DFT results

DFT-HSE06 predicts that KAsTe2 in R-3m has a calculated band gap of 1.3 eV.
DFT-r2SCAN gives LiCu2Zn3 in P-3m1 a calculated band gap of 0.0 eV.
DFT-PBEsol gives CaPd2Al2 in P4/nmm a calculated band gap of 0.0 eV.
r2SCAN+rVV10 gives 2H-cadmium(II) iodide in P-3m1 a calculated band gap of 2.8 eV. Experimentally, it has a band gap of 3.48 eV (an indirect gap, at 77 K, by optical absorption, on a single crystal).